Task: estimate the optB88-vdW result for ScPt3Ge [P4mm].
Answer: average volume per atom 18.7 Å3/atom

Q: What does r2SCAN+rVV10 give for Ru2CoAgAl6 [Amm2, orthorhombic]?
A: The formation energy from the elements is -0.44 eV/atom.

Q: What does PET-OMat-S (machine-learned potential) give for Sr4BaS5 [I4/mmm, tetragonal]?
A: The average volume per atom is 29.1 Å3/atom.

Q: What does r2SCAN+D3(BJ)-ATM give for TiNb3P4 [Pmm2, orthorhombic]?
A: The density of electronic states g(E) within roughly 0.2 eV on either side of the Fermi level is 0.477 states/eV per atom.

Q: What does DFT (LDA) give for VZrCN [R3m, rhombohedral] (+1% uniaxial strain along [0001], other dimensions held)?
A: The density of electronic states g(E) within roughly 0.2 eV on either side of the Fermi level is 0.457 states/eV per atom and the average Fermi velocity is 3.893 10⁵ m/s.

Task: estimate the DFT-PBEsol result for Ni7Ge [P-6m2, hexagonal] (+2.4% biaxial strain in the (0001) plane).
Answer: average volume per atom 11.0 Å3/atom

Q: What does optB88-vdW give for Ag2B2S3Se [P1] (P1 order with 40% unlike pairs) (remark: doubtful: it includes the strain energy of another functional's geometry)?
A: The energy relative to the C2 ordering with 46% unlike pairs is 3.939 meV atom⁻¹.

Task: estimate the vdW-DF2 result for Zr2V3Mo2 [R-3m].
Answer: calculated energy gap 0.00 eV

Task: estimate the SCAN+rVV10 result for CuNi2AuIn2 [Cmmm, orthorhombic].
Answer: density of electronic states g(E) within roughly 0.2 eV on either side of the Fermi level 0.594 states/eV per atom

Measurements on unstrained GaSe (phase not stated) find a refractive index of 3 (at 514 nm).
Q: What does B3LYP give for 2H beta-gallium monoselenide (+1% uniaxial strain along [0001])?
A: The lowest photon energy hν with α ≥ 10 μm⁻¹ is 3.857 eV, the reflectance (589 nm) is 21.79 %, the n(589 nm) is 2.751, the k (589 nm) is 0.000, the n(193 nm) is 1.990 and the k (193 nm) is 2.112.

Task: estimate the PET-MAD-S 1.6 (machine-learned potential) result for V5Rh6Ni [Immm, orthorhombic] (-2% uniaxial strain along [100]).
Answer: average volume per atom 13.2 Å3/atom

Task: estimate the r2SCAN-L result for Sc3IrO6 [R-3, rhombohedral] (+1% biaxial strain in the (0001) plane).
Answer: calculated energy gap 2.23 eV

Q: What does DFT-r2SCAN give for ScMo2AlIn3 [Cm, monoclinic]?
A: The average volume per atom is 19.2 Å3/atom.

Task: estimate the evGW0@PBEsol result for YSc3BN5 [Imm2, orthorhombic].
Answer: median optical excitation energy 4.114 eV

Q: What does DFT-r2SCAN give for RhGa2O6 [Pnnm, orthorhombic]?
A: The volumetric mass density is 5.881 g/cc, the mean nearest-neighbour (NN) spacing is 1.922 Å, the lattice parameter along the a axis is 4.473 Å, the lattice parameter b is 5.090 Å, the lattice constant c is 8.392 Å and the ⟨dNN⟩ (Rh site, 6-fold coordination) is 1.925 Å.

Task: estimate the HSE06@PBE result for AlGaN2 [P3m1].
Answer: calculated minimum vertical band gap 4.219 eV

Q: What does BEEF-vdW give for NaHf2N3 [P-3m1, trigonal]?
A: The effective mass of electrons is 0.65 m0.

Task: estimate the DFT-HSE06 result for Nb2Sn3Ge [Fdd2, orthorhombic] (+2.4% uniaxial strain along [001]).
Answer: calculated energy gap 0.00 eV

Q: What does PET-OMat-S (machine-learned potential) give for TiTa5Ge3 [R3] (+1.6% biaxial strain in the (0001) plane)?
A: The E_strain is 5.547 meV atom⁻¹ and the mean in-plane stress (negative in compression) is 3.032 GPa.

In experiments on unstrained ZnGa2Se4 (defective stannite, I-42m), the band gap is 2.44 eV (single crystal, 0 K, temperature-dependent optical absorption).
Q: What does DFT-HSE06 give for zinc selenogallate [Fd-3m, cubic] (-4.5% uniaxial strain along [110])?
A: The calculated energy gap is 1.10 eV.

Q: What does DFT (LDA) give for SrNiPdGaSi [Pma2, orthorhombic]?
A: The density of electronic states g(E) within roughly 0.4 eV on either side of the Fermi level is 0.602 states/eV per atom.

Q: What does MACE-MPA-0 (machine-learned potential) give for Hf6PbAs2 [P3]?
A: The lowest optical phonon frequency at Γ (imaginary shown as negative) is 49.58 cm-1.

Task: estimate the BEEF-vdW result for Zn2ScPd3 [P4/mmm, tetragonal] (remark: without LO-TO splitting).
Answer: maximum zone-center phonon frequency (no LO-TO splitting) 239 cm-1

Measurements on Ni2MnSb (Fm-3m) find a volume of 13.50 Å³/atom (diffraction).
Q: What does PET-OMat-S (machine-learned potential) give for Ni2MnSb [Pm-3m, cubic]?
A: The average volume per atom is 14.4 Å3/atom.

Task: estimate the DFT-HSE06 result for Mn2CoInN [P4/mmm, tetragonal] (-1% biaxial strain in the (001) plane).
Answer: magnetic moment 1.54 μB/atom

Task: estimate the DFT-r2SCAN result for Pb3S2Te [C2/m, monoclinic] (C2/m order).
Answer: average volume per atom 29.3 Å3/atom

Q: What does DFT (LDA) give for Ga2AlN2P [Imm2, orthorhombic] (+0.5% biaxial strain in the (010) plane)?
A: The average volume per atom is 13.7 Å3/atom.

Task: estimate the vdW-DF-cx result for CaRhFeGe2 [I-4m2, tetragonal] (remark: doubtful: it includes the strain energy of another functional's geometry).
Answer: formation energy from the elements -0.58 eV/atom

As measured, PuSi (Pnma) has a volume of 21.85 Å³/atom (diffraction).
Task: estimate the DFT-HSE06 result for plutonium monosilicide [F-43m, cubic] (remark: not the ground state).
Answer: average volume per atom 33.5 Å3/atom

Task: estimate the DFT-r2SCAN result for Sn4PbGe3Se2Te6 [Pm, monoclinic].
Answer: calculated energy gap 0.33 eV

Q: What does HSE06+D3 give for HfZr3S3Se5 [Cm, monoclinic] (+4.5% shear strain between [010] and [100])?
A: The mean nearest-neighbour (NN) spacing is 2.595 Å, the shortest center-to-vertex distance in the S coordination polyhedron is 2.536 Å and the maximum distance from S to its first-shell neighbors is 2.573 Å.

Q: What does DFT (LDA) give for phosphorus(III) oxide [R3m, rhombohedral]?
A: The calculated energy gap is 3.90 eV.